First-principles data

Mg₉V₁₀O₂₄ (P1̄, No. 2) | r²SCAN+U | formation energy -2.7 eV/atom
Ni5GeSi (P4/mmm), (312) surface, no spin | r²SCAN | work function 4.7 eV
Y2AgHg (Fm-3m) | r²SCAN | volume 25 Å³/atom
gamma-CuBr (F-43m) | the study of doping limits (r²SCAN, against HSE06's band edges) | n-type doping limit below the conduction-band bottom 1.86 eV
Ca3ZnAl4O10 (Pca21) | r²SCAN | magnetic moment 0.0 μB/atom
Pd₆Au₂Al (310) (C2/m, No. 12) | RPBE (remark: on (310), next to Al and Pd) | barrier to splitting adsorbed O2 in RPBE 0.082 eV | transition-state energy for splitting O2 in RPBE -0.57 eV | energy of O2's fragments side by side in RPBE -2.67 eV
HoTiO₃Cl (C2/m, No. 12), neutral missing O atom, O-rich | r²SCAN | formation energy 5.7 eV
ZnTiN₂ (Pna2₁, No. 33) | HSE | magnetic moment 0.0 μB/atom
Ni2TiSi (Fm-3m) | r²SCAN | shear modulus 41 GPa | Young's modulus 115 GPa
DyCu4Al8 (I4/mmm), interstitial H | r²SCAN (remark: 4f moments left out) | binding energy of one added H atom -0.71 eV | volume that one added H atom takes up 2.3 Å³ | change of the cell's net moment with one H atom added 0.00 μB
delta′-SrSiO₃ (P2₁/c, No. 14) | DD-r²SCANH with spin-orbit coupling | excess of the least direct gap over the band gap by DD-r2SCANH 0.02 eV
CsCo₃O₆ (C2/m, No. 12) | r²SCAN | bulk modulus 73 GPa
Hf₆C₅N (C2/m, No. 12), Mg in dilute solid solution | r²SCAN | heat of solution of Mg on Hf's site 1.26 eV | heat of solution of Mg on Hf's site at saturation 1.45 eV | change of volume by one atom of Mg on Hf's site -0.3 Å³
InGaO₃ II | HSE | formation energy -1.8 eV/atom
Nd₅BiTe₄ (Immm, No. 71) | r²SCAN+rVV10 | density 7.41 g/cm³ | energy above competing phases 2 meV/atom | states at Fermi level 0.52 per eV per atom
KAuI₄ (P2₁/c, No. 14) | HSE | computed least direct gap 0.94 eV | computed band gap with spin-orbit coupling 0.81 eV
VNiB (150) (Cmcm, No. 63), no spin | r²SCAN | surface energy 3.1 J/m2
NpHBr₂ (P6₃/mmc, No. 194) | r²SCAN+rVV10 | formation energy -1.5 eV/atom
BaAs₂O₆ (C2/c, No. 15) | HSE | computed band gap 5.0 eV
CoZr₃₁N₃₂ (Pm3̄m, No. 221) | r²SCAN | computed band gap 0.0 eV
Ni₅HfO₄(BO₃)₂ (Pnma, No. 62) | r²SCAN+U | formation energy -2.1 eV/atom
La₂Au₃Sb (Pmm2, No. 25) | r²SCAN+rVV10 | mean linear thermal expansion at 300 K in the full quasi-harmonic approximation by r2SCAN 12.8 10⁻⁶/K | share of the positive part of the expansion at 300 K that modes with a negative Grüneisen parameter cancel, by r2SCAN 2 %
Pb₂GeS₄ (P2₁/c, No. 14) | r²SCAN | volume 27 Å³/atom [experimental value: volume 25.22 Å³/atom (diffraction)]
O-form P₂O₅ | r²SCAN | formation energy -2.1 eV/atom [experimental value: formation enthalpy -3096 kJ/mol for P4O10 (orthorhombic, 298 K)]